Computed values

orthorhombic Cs₂SO₄ / PET-MAD, harmonic, on a structure that the potential relaxed and DFT didn't (remark: without LO-TO splitting) / highest optical phonon frequency at Γ: 1124 cm^-1
monoclinic Ga₂S₃ (space group #9) / LAK (remark: without LO-TO splitting) / highest optical phonon frequency at Γ: 406 cm^-1; vs measured: highest zone-centre phonon 411 cm⁻¹ (powder, infrared spectroscopy)
wurtzite CdS (space group P63mc) / r2SCAN+D4 (remark: without LO-TO splitting) / highest optical phonon frequency at Γ: 300 cm^-1; vs measured: CdS (F-43m): highest zone-centre phonon 246 cm⁻¹ (film, 4.1 nm, 100 K, in situ resonant Raman)
zinc-blende AlN / revTPSS (remark: without LO-TO splitting) / highest optical phonon frequency at Γ: 645 cm^-1; vs measured: AlN (F-43m): highest zone-centre phonon 646 cm⁻¹ (film, infrared spectroscopic ellipsometry)
AlTi4N3 (space group P63/mmc) / DFT-LDA (remark: without LO-TO splitting) / highest optical phonon frequency at Γ: 639 cm^-1; vs measured: highest zone-centre phonon 596 cm⁻¹ (highest Raman-active mode, E1g, Raman spectroscopy)
Rb₂ZrF₆ (space group #164) / PBEsol, harmonic, on the crystal relaxed again in that (remark: without LO-TO splitting) / highest optical phonon frequency at Γ: 569 cm^-1
scheelite-type BaWO4 (space group I41/a) / SCAN (remark: without LO-TO splitting) / highest optical phonon frequency at Γ: 948 cm^-1; vs measured: highest zone-centre phonon 924 cm⁻¹ (scheelite, tetragonal, powder, Raman)
fluorite-type SrCl₂ / HSE (remark: without LO-TO splitting) / highest optical phonon frequency at Γ: 176 cm^-1
trippkeite (CuAs₂O₄) / DFT-LDA (remark: without LO-TO splitting) / highest optical phonon frequency at Γ: 767 cm^-1; vs measured: highest zone-centre phonon 810 cm⁻¹ (micro-Raman)
ErPO₄ (space group #141) / vdW-DF2 (remark: without LO-TO splitting) / highest optical phonon frequency at Γ: 968 cm^-1; vs measured: highest zone-centre phonon 1058 cm⁻¹ (295 K, micro-Raman)
Ag₂WO₄ (space group #34) / HSE06+D3 (remark: without LO-TO splitting) / highest optical phonon frequency at Γ: 933 cm^-1; vs measured: Ag2WO4 (Fd-3m): highest zone-centre phonon 912 cm⁻¹ (powder, micro-Raman)
PtSe₂ (space group #164) / BEEF-vdW (remark: without LO-TO splitting) / highest optical phonon frequency at Γ: 216 cm^-1
HgTe (space group #216) / PBE0 (remark: without LO-TO splitting) / highest optical phonon frequency at Γ: 100 cm^-1; vs measured: HgTe (zinc blende, F-43m): highest zone-centre phonon 116 cm⁻¹ (film, 1.5 K, resonant Raman scattering)
chalcopyrite CuGaS2 (space group I-42d) / DFT-LDA (remark: without LO-TO splitting) / highest optical phonon frequency at Γ: 367 cm^-1; vs measured: highest zone-centre phonon 372 cm⁻¹ (chalcopyrite, Raman spectroscopy)
xenotime YPO4 (space group I41/amd) / r2SCAN+D4 (remark: without LO-TO splitting) / highest optical phonon frequency at Γ: 1063 cm^-1; vs measured: highest zone-centre phonon 1056 cm⁻¹ (295 K, micro-Raman)
Ta₄AlC₃ (space group #194) / OFR2 (remark: without LO-TO splitting) / highest optical phonon frequency at Γ: 708 cm^-1; vs measured: highest zone-centre phonon 685 cm⁻¹ (α, highest Raman-active mode, E1g, Raman spectroscopy)